First-principles data

Task: estimate the PET-OMAD-S+D3(BJ) (machine-learned potential) result for In2GaAlSb4 (space group No. 160).
Answer: elastic constant C44 19.70 GPa, Poisson's ratio (Hill average) 0.298, Vickers hardness (empirical estimate) 3.487 GPa, longitudinal speed of sound in a polycrystal 3.810 km/s, transverse speed of sound in a polycrystal 2.043 km/s and elastic Debye temperature 217.4 K

Q: What does HSE06 give for LiBa2RuO6 (space group No. 225) (remark: doubtful: it includes the strain energy of another functional's geometry)?
A: The formation energy is -1.77 eV/atom.

Q: What does r2SCAN+D3(BJ) give for CsLi2Sb (space group No. 59)?
A: The mean electron effective mass is 0.29 m_e.

Q: What does M05 give for Sr2CaSe3 (space group No. 164)?
A: The theoretical smallest direct gap is 4.900 eV.

Task: estimate the rVV10 result for W3Te5O (space group No. 8).
Answer: theoretical band gap 0.71 eV

Measurements on unstrained BaO (Fm-3m) find an electronic permittivity of 3.83. Measurements on unstrained BaO (rock-salt, Fm-3m) find a refractive index of 1.98 (at 589 nm).
Q: What does SG4 give for NiAs-type barium oxide (space group No. 194) (-1.2% uniaxial strain along [1-100])?
A: The lowest optical phonon at the zone centre (negative if imaginary) is 80.79 cm⁻¹, the mean electronic relative permittivity is 4.694 and the long-wavelength refractive index (mean over directions) is 2.166.

Task: estimate the r2SCAN result for Al4NSb3 (space group No. 121) (remark: without LO-TO splitting).
Answer: highest zone-center phonon frequency 568 cm-1

Task: estimate the PBEsol result for BaSr2ZrAl2O9 (space group No. 164) (+0.5% biaxial strain in the (0001) plane).
Answer: density of states within about 0.4 eV of the Fermi level 0.634 states/eV per atom, energy relative to the unstrained cell 0.553 meV/atom and mean in-plane stress, positive in tension 1.432 GPa

Q: What does HSE06 give for NbRh2Zn (space group P4/mmm) (remark: without LO-TO splitting)?
A: The highest zone-center phonon frequency is 221 cm-1.

Task: estimate the PET-OMat-S (machine-learned potential) result for TiBiSe2 (space group No. 187).
Answer: bulk modulus 60 GPa

Q: What does LDA give for damiaoite (PtIn2) (remark: doubtful)?
A: The density of states within about 0.4 eV of the Fermi level is 0.338 states/eV per atom.

In the lab, unstrained MgTe (F-43m) shows a band gap of 3.67 eV (2 K).
Q: What does PBEsol give for B3 magnesium telluride (+0.8% biaxial strain in the (001) plane)?
A: The theoretical band gap is 2.30 eV.

Q: What does TPSS give for Zr2TaNb5S12 (space group No. 1)?
A: The theoretical band gap is 0.47 eV.

Q: What does HSEsol+SOC give for ZnGePAs (space group No. 9)?
A: The bulk modulus is 82 GPa.

Task: estimate the PBEsol result for CaLaPd (space group No. 63).
Answer: elastic Debye temperature 165.8 K

Task: estimate the PET-MAD-S 1.6 (machine-learned potential) result for PdCu2Sn2 (space group P-6m2).
Answer: volume 18.0 Å³/atom

Task: estimate the r2SCAN result for Pd3Au (space group No. 139) (-0.75% biaxial strain in the (100) plane) (remark: without LO-TO splitting).
Answer: highest zone-center phonon frequency 203 cm-1

Q: What does SevenNet-0 (machine-learned potential) give for Sc3Au2Rh (space group No. 123)?
A: The formation energy is -0.88 eV/atom.

Q: What does HSE06 give for Ba4Sb2O (space group No. 107)?
A: The theoretical smallest direct gap is 1.194 eV.

Task: estimate the r2SCAN result for InGa3Sb4 (space group No. 121).
Answer: highest zone-centre vibration of the computed cell 218.9 cm⁻¹

Q: What does r2SCAN give for Rb3SbTe3 (space group R3m)?
A: The volume is 43.9 Å³/atom.

Q: What does PBEsol+DMFT give for CaMn2Sb2 (space group No. 11)?
A: The largest lasting moment of a d shell in the paramagnet is 2.932 μB and the largest instantaneous moment of a d shell is 3.253 μB.

Q: What does r2SCAN+D4 give for Ga4SiO8 (space group No. 12) (+4.5% biaxial strain in the (001) plane, other dimensions held)?
A: The mean electronic relative permittivity is 3.632 and the long-wavelength refractive index (mean over directions) is 1.906.

Task: estimate the evGW0@r2SCAN result for B3As2Sb (space group No. 156) (-0.75% biaxial strain in the (10-10) plane).
Answer: theoretical smallest direct gap 2.391 eV

Task: estimate the HISS result for Ti4Si2CN (space group No. 164).
Answer: volume 12.2 Å³/atom

Q: What does HSE06 give for SnHg4Se5 (space group No. 82)?
A: The theoretical band gap is 1.12 eV.

Task: estimate the GW (G0W0@r2SCAN) result for NaCuC2 (space group No. 123) (-1% uniaxial strain along [100]).
Answer: theoretical band gap 2.00 eV

Task: estimate the SevenNet-l3i5 (machine-learned potential) result for RbMgAuSe2 (space group No. 13).
Answer: formation energy -0.96 eV/atom

Task: estimate the r2SCAN+rVV10 result for Sr3Sc4O9 (space group No. 148).
Answer: mean electron effective mass 0.79 m_e

Measurements on HfSiO4 (amorphous) find a static permittivity of 11.
Task: estimate the PBEsol result for hafnium silicate (space group No. 125).
Answer: static dielectric constant 16.3

Q: What does r2SCAN give for ZnMnO3 (space group R-3)?
A: The formation energy is -1.89 eV/atom.

Q: What does PBEsol give for CaSc2ZrO6 (space group No. 146) (at 2.5 GPa)?
A: The static dielectric constant is 17.9.